Calculations on beta-NaFeO2 with HSE06 yield an average volume per atom of 13.6 Å³/atom. In the lab, it shows a volume of 13.60 Å³/atom (diffraction).
With r2SCAN+U+rVV10, we obtain for CuCoO(AsO4) in P-1, triclinic an average volume per atom of 10.7 Å³/atom.
With r²SCAN, we obtain for rock-salt LaO an average volume per atom of 17.1 Å³/atom.
With r²SCAN, we obtain for K2Ba2GaGe2 in C2/m, monoclinic an average volume per atom of 37.8 Å³/atom.
With r²SCAN, we obtain for Rh3RuO8 in Immm an average volume per atom of 10.4 Å³/atom.
With r2SCAN+U, we obtain for TiW2O6 in Pmn21, orthorhombic an average volume per atom of 11.3 Å³/atom.
With r2SCAN+U, we obtain for MnScTiO5 in Pnma an average volume per atom of 12.2 Å³/atom.
Calculations on K7Ti7SbTe13 in R3, rhombohedral with r²SCAN yield an average volume per atom of 30.3 Å³/atom.
Calculations on CuRu2OI6 in P-1, triclinic with r2SCAN+rVV10 yield an average volume per atom of 29.2 Å³/atom.
With r2SCAN+U, we obtain for CuCd4O5 in C2/m, monoclinic an average volume per atom of 12.4 Å³/atom.
With r²SCAN, we obtain for TaMoFe4GaGe in P4/mmm an average volume per atom of 13.0 Å³/atom.
Calculations on CuHfO3 in P63cm, hexagonal with r2SCAN+U yield an average volume per atom of 11.3 Å³/atom.
Calculations on YAu3P2 in Ibam, orthorhombic with r2SCAN+rVV10 yield an average volume per atom of 22.2 Å³/atom.
Calculations on YCuNiS4 in Cm, monoclinic with r2SCAN+rVV10 yield an average volume per atom of 18.9 Å³/atom.
With r²SCAN, we obtain for BaCaPtAs2 in C2/m, monoclinic an average volume per atom of 25.8 Å³/atom.
Calculations on ScHf3N5 in Cmcm, orthorhombic with r2SCAN+rVV10 yield an average volume per atom of 11.7 Å³/atom.
Calculations on 2M-WS2 in C2/m (no spin) with r2SCAN+rVV10 yield an average volume per atom of 18.3 Å³/atom. Experiment gives WS2 (R3m) a volume of 17.74 Å³/atom (diffraction).
Calculations on Ru4C in P-3m1 with r²SCAN yield an average volume per atom of 12.1 Å³/atom.
With r²SCAN, we obtain for VCr3B8 in R-3m an average volume per atom of 7.9 Å³/atom.
Calculations on SrInAlO4 in Pnma with r²SCAN yield an average volume per atom of 13.2 Å³/atom.
With HSE06, we obtain for Ba2MnTaO6 in I4/mmm an average volume per atom of 13.4 Å³/atom.
Calculations on SbB2O3(CO3) in P63/mmc, hexagonal with r2SCAN+rVV10 yield an average volume per atom of 12.9 Å³/atom.
Calculations on PdAgGa2 in P-3m1, trigonal with r²SCAN yield an average volume per atom of 16.8 Å³/atom.
Calculations on SiN2 in Pa-3, cubic with r²SCAN yield an average volume per atom of 7.3 Å³/atom.